At the DD-r²SCANH+SOC level, ScAlCl₆ (space group C2) (in the unit cell of YAlCl₆) shows a calculated E_g^dir of 7.025 eV.
At the revTPSS level, SrZn₂P₂ (space group P3̄m1) shows a calculated E_g^dir of 1.014 eV. As measured, it has a smallest direct gap of 1.89 eV (powder, diffuse reflectance).